Computed values

PBE gives ScTaReZn [F4̄3m] a mean density of states in a window of roughly ±0.2 eV centred on EF of 0.633 states/eV per atom and a mean Fermi speed of 3.350 10⁵ m/s.

SCAN predicts that SrPb₃ [Pm3̄m] (+1% (111) biaxial strain) has a mean density of states in a window of roughly ±0.2 eV centred on EF of 0.338 states/eV per atom, an E_strain of 1.545 meV/atom and a direction-averaged in-plane stress σip (positive for tension) of 0.772 GPa.

revPBE predicts that rocksalt HfN has a mean density of states in a window of roughly ±0.2 eV centred on EF of 0.315 states/eV per atom and a mean Fermi speed of 10.59 10⁵ m/s.

When Ni (Fm-3m) is measured, the ordered moment is 0.62 μB (for Ni, neutron scattering). PBE gives Ni [Im3̄m] a mean density of states in a window of roughly ±0.2 eV centred on EF of 1.674 states/eV per atom, a mean Fermi speed of 2.658 10⁵ m/s, a spin polarization ratio near the Fermi energy of -65.47 %, a maximum local spin moment of 0.585 μB and an E − E_fcc of 97.90 meV/atom.

MS2 gives CrFeHgZn [P4mm] (remark: not the ground state) a mean density of states in a window of roughly ±0.2 eV centred on EF of 0.464 states/eV per atom, a mean Fermi speed of 4.404 10⁵ m/s, a spin polarization ratio near the Fermi energy of -24.72 % and a maximum local spin moment of 3.256 μB.

PBE predicts that L12 NiPt₃ has a mean density of states in a window of roughly ±0.2 eV centred on EF of 1.664 states/eV per atom, a spin polarization ratio near the Fermi energy of -44.98 %, a modulus of rigidity (Hill average) of 89.73 GPa, a VRH-averaged elastic modulus E of 240.7 GPa, a single-crystal elastic constant C11 of 329.7 GPa and a single-crystal elastic constant C12 of 214.2 GPa.

optB88-vdW predicts that Re₂CuGa [P4/mmm] (lattice fixed to that of Re₂AgGa) has a mean density of states in a window of roughly ±0.2 eV centred on EF of 0.689 states/eV per atom and a mean Fermi speed of 3.879 10⁵ m/s.

LDA predicts that Pt3S2Se4 [Cm] (+2% uniaxial strain along [001], other dimensions held) (remark: doubtful) has a mean density of states in a window of roughly ±0.2 eV centred on EF of 0.199 states/eV per atom.

PBE predicts that CaAg₄Cd₂Sn [R3̄m] has a mean density of states in a window of roughly ±0.2 eV centred on EF of 0.371 states/eV per atom.

GFN1-xTB (tight binding) gives a two-dimensional (2D) nanosheet of NbWS₄ a mean density of states in a window of roughly ±0.2 eV centred on EF of 0.797 states/eV per atom and an in-plane ⟨Y2D⟩ of 72.03 N/m.

LDA predicts that HfRh₃ [Pm3̄m] has a mean density of states in a window of roughly ±0.2 eV centred on EF of 0.889 states/eV per atom and a mean Fermi speed of 4.285 10⁵ m/s.

r²SCAN gives a two-dimensional (2D) nanosheet of PbGa₂Te₄ a mean density of states in a window of roughly ±0.2 eV centred on EF of 0.198 states/eV per atom.

r²SCAN predicts that K₂CoPtF₆ [P4/mmm] (remark: doubtful: a missing or small moment may come from starting with too little spin, or none) has a mean density of states in a window of roughly ±0.2 eV centred on EF of 0.574 states/eV per atom and a spin polarization ratio near the Fermi energy of -73.38 %.

r2SCAN+SOC gives TaW [P2/m] ([100] axis strained uniaxially by +1%) a mean density of states in a window of roughly ±0.2 eV centred on EF of 0.753 states/eV per atom.

optB88-vdW gives SnMoSe₄ [P6̄m2] a mean density of states in a window of roughly ±0.2 eV centred on EF of 0.316 states/eV per atom, a modulus of rigidity (Hill average) of 14.32 GPa, a VRH-averaged elastic modulus E of 38.38 GPa, a single-crystal elastic constant C11 of 109.0 GPa, a single-crystal elastic constant C12 of 36.39 GPa and a single-crystal elastic constant C13 of 19.41 GPa.

r²SCAN predicts that PdAuAgSn [R-3m] (at 5 GPa) has a mean density of states in a window of roughly ±0.2 eV centred on EF of 0.318 states/eV per atom.